Cu2TlGaSe4 [#121] by DFT-LDA → computed band gap 0.00 eV
CsInTe2 [#119] by evGW0@r2SCAN → computed band gap 1.93 eV [measured: CsInTe2 (I4/mcm): band gap 2.16 eV]
W2MoGeC4 [P3m1] by HSE12s+SOC → computed band gap 0.00 eV
Cs2ZnF4 [#139] by HSEsol+SOC → computed band gap 6.90 eV
Ruddlesden-Popper K3Zn2F7, (100) plane strained biaxially by +1.6% by r2SCAN50 → computed band gap 10.72 eV
BaCrNiAs2 [#119], under 4 GPa by HSE06 hybrid DFT (remark: doubtful) → computed band gap 0.00 eV
GaS [R-3m] by r2SCAN+D4 → computed band gap 2.01 eV [measured: GaS (3-layer polytype, R-3m): band gap 2.55 eV (film, room-temperature photoluminescence)]
In5N2As3 [#119] by PBEsol0 → computed band gap 0.34 eV
HgCd3Te4 [#38] by HSE06 hybrid DFT → computed band gap 1.00 eV [measured: Cd0.75Hg0.25Te (alloy, F-43m): optical gap 1.15 eV (film, electrodeposited as x = 0.72, annealed at 300 C with Hg loss, optical absorption)]
Ti3Se2 [I4/mmm] by HSE06 hybrid DFT → computed band gap 0.00 eV
ScZrSi2P2 [#99], in the ScZrSi2As2 lattice by DFT (PBEsol) → computed band gap 0.00 eV
BaLaO [#129] by DFT-LDA → computed band gap 0.00 eV
BeCu2SnTe4 [#121] by HSE06 hybrid DFT (remark: doubtful) → computed band gap 0.48 eV
Pt6Cd3Ag [#6] by WC → computed band gap 0.00 eV
Sr3GeO [#74] by HSEsol+SOC → computed band gap 0.45 eV
In2Al2PAs3 [#115], (110) plane strained biaxially by +1% by HSE12 → computed band gap 1.83 eV
Ca2GaIO6 [R3] by HSE06 hybrid DFT → computed band gap 4.49 eV
Cs2GeCl5Br [#107], -0.8% [110] uniaxial strain by r2SCAN+D3(BJ) → computed band gap 2.35 eV
VReAs [P4/nmm] by HSEsol → computed band gap 0.00 eV
CaSrSTe [#160] by DD-PBE0 → computed band gap 2.67 eV
KRhF6 [#148], under 20 GPa by HSE06 hybrid DFT (remark: doubtful) → computed band gap 1.69 eV
BaIrNiAu [#160], in the BaIrNiCu lattice by HSE12+SOC → computed band gap 0.00 eV
Mg6IrRh2Cu3 [#12], under 3 GPa by r2SCAN+SOC → computed band gap 0.00 eV
GaSb3Se4Te2 [#160] by HSE06 hybrid DFT (remark: doubtful) → computed band gap 0.21 eV